{"formula": "rhombohedral CaSrRbO6I", "sg": "R3", "case": "at a pressure of 2.5 GPa", "xc": "r²SCAN", "cell length a [Å]": 6.158, "c [Å]": 14.22, "density [g/cc]": 4.653, "mean NN distance [Å]": 2.059, "distance from iodine to the closest atom in its first coordination shell [Å]": 1.874, "longest I bond length in the first coordination shell [Å]": 1.884}
{"formula": "cubic Ag2YLa", "sg": "Fm-3m", "xc": "r²SCAN", "cell length a [Å]": 7.459, "density [g/cc]": 7.100, "mean NN distance [Å]": 3.230}
{"formula": "tetragonal Ta2SrBaO6", "sg": "P4/mmm", "xc": "r²SCAN", "cell length a [Å]": 4.062, "c [Å]": 8.120, "density [g/cc]": 8.463, "mean NN distance [Å]": 2.190, "distance from barium to the closest atom in its first coordination shell [Å]": 2.872, "longest Ba bond length in the first coordination shell [Å]": 2.911}
{"formula": "Ruddlesden–Popper Sr3Ti2O7", "sg": "I4/mmm", "xc": "HSE06", "cell length a [Å]": 3.896, "c [Å]": 20.32, "density [g/cc]": 5.068, "mean NN distance [Å]": 2.106, "measured": "a = 3.9 Å (Ruddlesden-Popper n=2)"}
{"formula": "tetragonal CuIrTi4", "sg": "P4/mmm", "xc": "r²SCAN", "cell length a [Å]": 3.015, "c [Å]": 10.13, "density [g/cc]": 8.068, "mean NN distance [Å]": 2.685}
{"formula": "L12 CuAu3", "case": "uniaxial [111] strain of -4.5%", "xc": "r²SCAN", "cell length a [Å]": 4.004, "density [g/cc]": 16.97, "mean NN distance [Å]": 2.771, "distance from gold to the closest atom in its first coordination shell [Å]": 2.771, "longest Au bond length in the first coordination shell [Å]": 2.891, "average strain perpendicular to the loading direction [%]": 1.931, "measured": "unstrained CuAu3 (cP4, Pm-3m): a = 3.985 Å"}
{"formula": "In2Al4N3P3", "sg": "P3m1", "xc": "r²SCAN", "cell length a [Å]": 3.631, "c [Å]": 17.79, "density [g/cc]": 3.863, "mean NN distance [Å]": 2.113}
{"formula": "trirutile-type magnesium ditantalate", "case": "biaxially strained by -3% in the (001) plane", "xc": "r²SCAN", "cell length a [Å]": 4.582, "c [Å]": 9.380, "density [g/cc]": 8.130, "mean NN distance [Å]": 1.963, "distance from oxygen to the closest atom in its first coordination shell [Å]": 1.948, "longest O bond length in the first coordination shell [Å]": 2.089, "measured": "unstrained MgTa2O6 (P42/mnm): a = 4.719, c = 9.213 Å (polycrystal, X-ray diffraction)"}
{"formula": "monoclinic Fe2MgO3", "sg": "C2/m", "case": "at a pressure of 1.5 GPa", "xc": "r²SCAN", "remark": "not the ground state", "cell length a [Å]": 5.124, "unit cell dimension b [Å]": 9.085, "c [Å]": 2.948, "density [g/cc]": 5.306, "mean NN distance [Å]": 2.099, "distance from iron to the closest atom in its first coordination shell [Å]": 2.127}
{"formula": "orthorhombic K3H2F", "sg": "Immm", "case": "at a pressure of 3 GPa", "xc": "r²SCAN", "cell length a [Å]": 3.751, "unit cell dimension b [Å]": 5.294, "c [Å]": 11.27, "density [g/cc]": 2.053, "mean NN distance [Å]": 2.629, "distance from potassium to the closest atom in its first coordination shell [Å]": 2.610}
{"formula": "tetragonal W3Ta5", "sg": "P4/mmm", "xc": "r²SCAN", "cell length a [Å]": 3.243, "c [Å]": 13.02, "density [g/cc]": 17.67, "mean NN distance [Å]": 2.780}
{"formula": "monoclinic AlIn2Ir2", "sg": "C2/m", "xc": "r²SCAN", "cell length a [Å]": 6.833, "unit cell dimension b [Å]": 8.094, "c [Å]": 3.917, "density [g/cc]": 11.99, "mean NN distance [Å]": 2.604, "Al–neighbour distance averaged over the 4 closest atoms [Å]": 2.461}
{"formula": "Y3GaSe2", "sg": "Immm", "case": "+1% biaxial strain in the (001) plane", "xc": "r²SCAN", "cell length a [Å]": 4.055, "unit cell dimension b [Å]": 5.878, "c [Å]": 12.57, "density [g/cc]": 5.478, "mean NN distance [Å]": 2.907, "distance from selenium to the closest atom in its first coordination shell [Å]": 2.924}
{"formula": "monoclinic Hf3Sr2S8", "sg": "C2/m", "case": "at a pressure of 4 GPa", "xc": "r²SCAN", "cell length a [Å]": 13.95, "unit cell dimension b [Å]": 7.385, "c [Å]": 6.385, "density [g/cc]": 5.143, "mean NN distance [Å]": 2.546, "distance from sulfur to the closest atom in its first coordination shell [Å]": 2.461}
{"formula": "monoclinic Cu2Lu2Sr2Se3S3", "sg": "Cm", "case": "uniaxial [010] strain of -1.5%", "xc": "r²SCAN", "cell length a [Å]": 13.35, "unit cell dimension b [Å]": 3.902, "c [Å]": 10.26, "density [g/cc]": 6.127, "mean NN distance [Å]": 2.527, "distance from lutetium to the closest atom in its first coordination shell [Å]": 2.671}
{"formula": "In3Al2PSb4", "sg": "R3m", "case": "+3% biaxial strain in the (0001) plane", "xc": "r²SCAN", "cell length a [Å]": 4.572, "c [Å]": 53.41, "density [g/cc]": 4.722, "mean NN distance [Å]": 2.676, "distance from phosphorus to the closest atom in its first coordination shell [Å]": 2.364, "longest P bond length in the first coordination shell [Å]": 2.729}
{"formula": "tetragonal FePtCa2N", "sg": "P4/mmm", "xc": "r²SCAN", "cell length a [Å]": 4.904, "c [Å]": 3.734, "density [g/cc]": 6.381, "mean NN distance [Å]": 2.344, "Fe–neighbour distance averaged over the 2 closest atoms [Å]": 1.867}
{"formula": "eta-trimanganese dinitride", "xc": "r²SCAN", "cell length a [Å]": 2.962, "c [Å]": 12.06, "density [g/cc]": 6.055, "mean NN distance [Å]": 1.996, "distance from manganese to the closest atom in its first coordination shell [Å]": 1.933, "longest Mn bond length in the first coordination shell [Å]": 2.095, "measured": "a = 2.974, c = 12.126 Å (tetragonal)"}
{"formula": "orthorhombic CdMgSSe", "sg": "Pmm2", "case": "biaxially strained by -0.8% in the (010) plane", "xc": "r²SCAN", "cell length a [Å]": 4.139, "unit cell dimension b [Å]": 4.226, "c [Å]": 5.821, "density [g/cc]": 4.040, "mean NN distance [Å]": 2.505, "distance from magnesium to the closest atom in its first coordination shell [Å]": 2.453}
{"formula": "Ti2ZrMoC4", "sg": "Pmmm", "xc": "r²SCAN", "cell length a [Å]": 3.125, "unit cell dimension b [Å]": 4.431, "c [Å]": 6.290, "density [g/cc]": 6.311, "mean NN distance [Å]": 2.188}
{"formula": "rhombohedral ZnMg4O5", "sg": "R-3m", "case": "biaxially strained by -0.8% in the (0001) plane", "xc": "r²SCAN", "cell length a [Å]": 2.955, "c [Å]": 36.59, "density [g/cc]": 4.367, "mean NN distance [Å]": 2.091, "distance from magnesium to the closest atom in its first coordination shell [Å]": 2.079, "longest Mg bond length in the first coordination shell [Å]": 2.094}
{"formula": "rhombohedral In2Al5As4Bi3", "sg": "R3m", "case": "uniaxial [1-100] strain of -0.8%", "xc": "r²SCAN", "cell length a [Å]": 4.274, "c [Å]": 74.30, "density [g/cc]": 5.443, "mean NN distance [Å]": 2.563, "distance from aluminum to the closest atom in its first coordination shell [Å]": 2.462, "longest Al bond length in the first coordination shell [Å]": 2.731}
{"formula": "rhombohedral AlSiP", "sg": "R3m", "xc": "r²SCAN", "cell length a [Å]": 3.852, "c [Å]": 28.66, "density [g/cc]": 2.328, "mean NN distance [Å]": 2.335, "distance from silicon to the closest atom in its first coordination shell [Å]": 2.285, "longest Si bond length in the first coordination shell [Å]": 2.484}
{"formula": "orthorhombic CuBa2O3", "sg": "Immm", "case": "uniaxial [001] strain of -1%", "xc": "r²SCAN", "cell length a [Å]": 3.815, "unit cell dimension b [Å]": 4.128, "c [Å]": 12.92, "density [g/cc]": 6.303, "mean NN distance [Å]": 2.188, "distance from copper to the closest atom in its first coordination shell [Å]": 1.904}